We ran r2SCAN on Nb3O7 [No. 139] (remark: the magnetic order is undecided) and found that its magnetization M is 0.03 μ_B/atom. When Ta4Pb5O15 [No. 164] is calculated with r2SCANh, the magnetization M is 0.00 μ_B/atom. We ran r2SCAN on Heusler MnFe2Si and found that its magnetization M is 0.00 μ_B/atom. In the lab, MnFe2Si (Fm-3m) shows a saturation moment per atom of 0.4625 μB (2 K, spontaneous magnetization). When Y7TbH16 [No. 225] is calculated with r2SCAN (remark: 4f moments left out), the magnetization M is 0.00 μ_B/atom.